Benchmark for eta-phase Zr3V3O

Volume
- calculated, DFT (r2SCAN): 15.94 Å³/atom
- expt.: 16.09 Å³/atom (diffraction)

Band gap
- calculated, DFT (r2SCAN): 0.00 eV
- expt.: 0 eV (E9_3, a metal, no gap)